monoclinic Ge₃Si₃N₈ (space group Pm), oxygen at the nitrogen position (O_N) (site 8 of 8), with 6.25% oxygen; r2SCAN; theoretical largest gap near EF: 2.391 eV; theoretical E_LUMO − E_HOMO: 0.000 eV
Al2CS (space group P3m1); HSE06@PBE; theoretical smallest direct gap: 3.253 eV
(100)-oriented rutile-type MgH₂ surface, 6.8 Å thick film; HSE06@PBE; EA: 2.38 eV
(001)-oriented α-cristobalite SiO₂ surface, 8.9 Å thick film; LAK; EA: 4.48 eV; vs measured: SiO2 (amorphous): electron affinity 0.9 eV (298 K)
tetragonal B₃P₂As (space group I4̄m2), neutral missing boron atom (V_B) (next to 2 As and 2 P), supercell size: 30 atoms, reference: pure elements; r2SCAN; ΔEf: 3.51 eV
hexagonal ZrTaN₂ (space group P6̄m2), neutral carbon interstitial (Cᵢ), supercell size: 36 atoms; revPBE; density of states N(E) averaged over approximately EF ± 0.4 eV: 0.338 states/eV per atom
CeZrO2S2 (space group R3m), neutral S vacancy (next to 3 Ce), 24-atom cell, from the pure elements; PET-OMat-S+D3(BJ) (machine-learned potential); ΔEf: 2.20 eV
Rh, (110) film, about 8 Å thick; PBE; vacuum work function: 4.53 eV
tetragonal MgCd₄Te₅ (space group I4̄m2), antimony at the tellurium position (Sb_Te) (site 2 of 3), with 10% antimony; PBEsol; theoretical largest gap near EF: 0.722 eV; theoretical E_LUMO − E_HOMO: 0.000 eV
(112̄0)-oriented trigonal GaAlP₂ surface (space group P3m1), 7.8 Å thick film; r2SCAN; ionization energy: 5.98 eV
(001)-oriented cubic MgO surface (space group Fm3̄m), 12.5 Å thick film; PBEsol (remark: doubtful: it includes the strain energy of another functional's geometry); surface energy per unit area: 0.95 J m⁻²; vs measured: surface energy 1.2 J/m² (rock-salt, (001) face)
(110)-oriented tetragonal AgGaS₂ surface, 10.0 Å thick film; LDA; theoretical bandgap energy: 1.59 eV; vs measured: bulk AgGaS2 (chalcopyrite, I-42d): band gap 2.55 eV
Al2Ga4P2As3Sb (space group Cm); GFN1-xTB (tight binding); atomic volume: 23.4 A^3/atom
paraguanajuatite (Bi₂Se₃), isolated sheet, 1 monolayer; r2SCAN; ionization energy: 6.20 eV
(100)-oriented monoclinic Sc₅AlN₆ surface (space group C2/m), 19.9 Å thick film; PBE (remark: doubtful: it includes the strain energy of another functional's geometry); surface energy per unit area: 1.03 J m⁻²
SnGe (space group Pmma), (001) surface, 6.2 Å film, hydrogen-capped; PBEsol; ionization energy: 4.91 eV
(100)-oriented tetragonal KLiZnS₂ surface (space group I4̄m2), 5.9 Å thick film; PBE0@PBE; ionization energy: 5.63 eV
(112̄0)-oriented rhombohedral Ga₅P₂As₃ surface (space group R3m), 7.9 Å thick film; PBEsol+D3; ionization energy: 5.03 eV
tetragonal SnSi₇ (space group P4̄m2), gallium at the silicon position (Ga_Si) (site 3 of 4), with 14.3% gallium; r2SCAN (remark: doubtful); volumetric strain based on volume per atom: 1.986 %
(100)-oriented monoclinic NiCu₆ surface (space group C2/m), 8.4 Å thick film; MS2 (remark: doubtful: it includes the strain energy of another functional's geometry); surface energy per unit area: 1.94 J m⁻²
cubic AlN (space group Fm3̄m); LDA; atomic volume: 8.0 A^3/atom; vs measured: AlN (P63mc): volume 10.43 Å³/atom (diffraction)
monoclinic SrSiN₂ (space group P2₁/c), neutral missing nitrogen atom (V_N) (3-fold site), supercell size: 32 atoms, reference: pure elements; MACE-MPA-0 (machine-learned potential); ΔEf: 3.47 eV
orthorhombic LuGaB₄ (space group Cmmm); PBEsol; arithmetic mean of the Voigt and Reuss shear moduli: 107.3 GPa; aggregate Young's modulus Y (VRH): 267.1 GPa; frequency of the highest optical mode at Γ in the computed cell: 987.8 cm⁻¹; νH: 0.244; polycrystalline longitudinal sound velocity: 6.290 km s⁻¹; aggregate shear-wave velocity VS: 3.659 km s⁻¹
gamma-InSe (space group R3m), neutral In-on-Se antisite (site 2 of 2), 28-atom cell, In-rich; PBE+D3 (remark: doubtful: it includes the strain energy of another functional's geometry); ΔEf: 1.59 eV